DFT results

We ran HSE06@PBE on a sheet of Hf3ZrS8 (P2/m) (2 layers) and found that its calculated band gap is 2.00 eV.
We ran DFT (PBEsol) on a thin (111)-oriented layer of Mg2Si (≈15 Å thick, Mg → Ca substitution at the outermost Mg sites) and found that its mean distance to the nearest neighbour is 2.759 Å, its height between the outermost atoms is 13.43 Å and its distance from a replaced site to the nearest atom of the rest of the film is 2.853 Å.
When Ca substituting for Y in trigonal MgYAg (P31m) (1 in every 9 substituted) is calculated with DFT (r2SCAN), the density of states within about 0.4 eV of the Fermi level is 0.779 states/eV per atom.
We ran DFT (r2SCAN) on tetragonal LaC2 and found that its density of states within about 0.4 eV of the Fermi level is 0.321 states/eV per atom.
When the cubic CaHF (110) surface (F-43m) (9.5 Å thin film) is calculated with PBE+D3(BJ), the ionization energy is 4.88 eV.
When the trigonal AlBN2 (11-20) surface (P3m1) (10.0 Å thin film) is calculated with DFT (r2SCAN) (remark: doubtful: it includes the strain energy of another functional's geometry), the surface energy is 1.07 J/m2.
When the (001) surface of Au3Ag2 (Immm) (14.3 Å film) is calculated with DFT (PBEsol), the work function is 4.31 eV.
When an atomically thin sheet of trigonal MoSeTe (P-3m1) (1-layer slab) is calculated with PBE+D3(BJ), the hole mass (harmonic mean over directions) is 0.869 m_e.
When an atomically thin sheet of Bi2Se2Te is calculated with WC, the electron affinity is 5.03 eV.
When a thin (100)-oriented layer of Ga2Al2P3Cl3 (approximately 10 Å thick, indexed in the unit cell of the ordered structure) is calculated with DFT (PBE), the ionization energy is 5.51 eV.
We ran DFT (PBE) on orthorhombic InGa3P2As2 (Fmm2) and found that its transverse speed of sound in a polycrystal is 2.911 km/s and its elastic Debye temperature is 335.3 K.
When RuO2 (P42/mnm) is calculated with DFT (r2SCAN), the volume is 10.4 Å³/atom. Measurements on RuO2 (P42/mnm) find a volume of 10.45 Å³/atom (diffraction).
We ran DFT (PBE) on the trigonal Mg3Cd3S3Te2Se (10-10) surface (P31m) (13.0 Å thin film) and found that its electron affinity is 4.18 eV.
When a neutral missing N atom (site 3 of 4) in trigonal In3GaN4 (P3m1) (32-atom simulation cell, with respect to the elemental phases) is calculated with DFT (PBE), the formation energy is 1.24 eV.
When monoclinic InGaAsSb (Pm) is calculated with DFT (PBE), the lattice constant a is 7.596 Å, the lattice constant b is 4.387 Å and the lattice constant c is 7.614 Å.
When Cl substituting for O (next to 1 Ta and 2 V) in orthorhombic TaVO4 (Cmmm) (with 25% chlorine) is calculated with DFT (PBE), the density of states within about 0.4 eV of the Fermi level is 0.345 states/eV per atom, the spin polarisation near the Fermi level is 75.56 %, the net spin moment of the cell is 2.986 μB and the largest spin moment on one atom is 2.770 μB.
We ran DFT (PBE) on neutral antisite Mg on the Li sublattice (site 1 of 5) in orthorhombic Li4Mg2SiSn (Cmm2) (32-atom simulation cell) (remark: doubtful) and found that its net spin moment of the cell is 0.409 μB and its largest spin moment on one atom is 0.009 μB.
We ran DFT (PBEsol) on the orthorhombic WMo (100) surface (Cmmm) (9.4 Å thin film) and found that its work function is 4.14 eV.
When the bcc Fe (111) surface (10.6 Å thin film) is calculated with DFT (PBE), the mean distance to the nearest neighbour is 2.399 Å, the distance between the film's outermost nuclei is 9.629 Å and the shortest distance between two atoms is 2.358 Å.
When Te substituting for Bi (next to 2 La, 4 Mg and 1 Na) in NaMg4LaBi4 (P2/m) (6.25% Te) is calculated with DFT (PBEsol), the lattice constant a is 7.626 Å, the lattice constant b is 4.784 Å, the lattice constant c is 8.217 Å, the mean distance from the doped site to its 7 nearest neighbours is 3.141 Å and the change in volume per atom is -0.295 %.
We ran DFT (PBEsol) on the α-Nb2C (100) surface (Pnma) (16.3 Å thin film) and found that its surface energy is 3.43 J/m2.
When an atomically thin sheet of Ga4Se3S is calculated with SCAN, the calculated widest gap near the Fermi level is 2.535 eV and the calculated gap between filled and empty levels is 2.535 eV.
We ran DFT (PBE) on GaTaO4 (Pmc21) and found that its lattice constant a is 3.034 Å, its lattice constant b is 5.000 Å, its lattice constant c is 9.989 Å, its density is 6.896 g/cm³, its mean distance to the nearest neighbour is 1.953 Å and its shortest distance between two atoms is 1.940 Å.
We ran DFT (r2SCAN) on P substituting for Se (site 4 of 5) in a sheet of Sn3SSe5 (1 in every 15 substituted) and found that its lattice constant a is 3.785 Å, its lattice constant b is 19.69 Å, its height between the outermost atoms is 3.292 Å, its mean distance from the doped site to its 3 nearest neighbours is 2.622 Å and its change in area per atom is -1.074 %.